Computed values

With DFT-r2SCAN, we obtain for tetragonal InCdBeAgPo₄ (I4̄) a calculated E_g of 0.00 eV. When Bi2O2(TeO3) (Aem2) is measured, the band gap is 3.21 eV. Calculations on Bi2O2(TeO3) (Aem2) with DFT-HSE06 yield a calculated min. direct gap of 3.14 eV and a calculated fundamental gap including spin–orbit effects of 3.07 eV.